With r2SCAN, we obtain for As substituting for Se (next to 1 Mn, 1 Nb and 2 V) in NbVMnSe4 (space group P1) (1 in 16) an electron spin polarization in an energy window around E_F of 16.48 %, a total spin moment m_s of the cell of 0.992 μB and a largest on-site spin moment of 4.351 μB.
Calculations on CoRhV6 (space group Pm-3) with MACE-MPA-0 (machine-learned potential) yield a V/N of 12.9 A^3/atom.
Calculations on a Hf dopant on a Mn site (Hf_Mn) in full-Heusler Co2GaMn (12.5% Hf doping) with PBEsol+DMFT yield a largest long-lived d-shell local moment in the paramagnetic state of 3.340 μB and a maximum instantaneous local moment of a d shell of 3.545 μB.
Calculations on the (100) surface of CeRu2P2 (space group I4/mmm) (4.0 Å film) with BLYP yield a density of electronic states g(E) within roughly 0.2 eV on either side of the Fermi level of 1.363 states/eV per atom.
With HISS, we obtain for UNiPt4 (space group F-43m) a calculated band gap of 0.00 eV.
Calculations on Br4Cs2I2Tc(100) surface (space group I4/mmm) (7.8 Å thick film) with rev-vdW-DF2 yield a density of electronic states g(E) within roughly 0.2 eV on either side of the Fermi level of 1.584 states/eV per atom.
Calculations on a neutral La self-interstitial (La_i) in Cu6La2P3 (space group P31m) (periodic cell with 33 atoms) with PBEsol yield a density of electronic states g(E) within roughly 0.4 eV on either side of the Fermi level of 0.334 states/eV per atom.
With LDA, we obtain for a Ga dopant on a Zn site (Ga_Zn) in CdO3SnZn (space group P2_1/m) (substitution level 1/4) (remark: doubtful: it includes the strain energy of another functional's geometry) a substitution energy E_sub of -0.55 eV.
Calculations on a neutral Hg antisite on the Zn site (Hg_Zn) (site 2 of 3) in Cd2HgS6Zn3 (space group P3m1) (periodic cell with 36 atoms) with HSE06 yield a calculated widest DOS gap near the Fermi level E_F of 1.764 eV and a calculated energy separation between the highest filled and lowest empty states of 1.764 eV.
Calculations on Ba3O9Y4 (space group R3) with HSE06 yield a calculated widest DOS gap near the Fermi level E_F of 4.857 eV and a calculated energy separation between the highest filled and lowest empty states of 4.857 eV. In the lab, Ba3O9Y4 (R3) shows a band gap of 5.59 eV (powder, diffuse reflectance).
With r2SCAN, we obtain for HfNTi3 (space group Amm2) a density of electronic states g(E) within roughly 0.4 eV on either side of the Fermi level of 0.764 states/eV per atom.
With HSE06, we obtain for AlAsSeZn(11-20) surface (space group R3m) (6.0 Å thick film) a mean nearest-neighbour distance of 2.407 Å, a film thickness t from the outermost nuclear positions of 4.473 Å and a separation of the closest pair of atoms of 2.369 Å.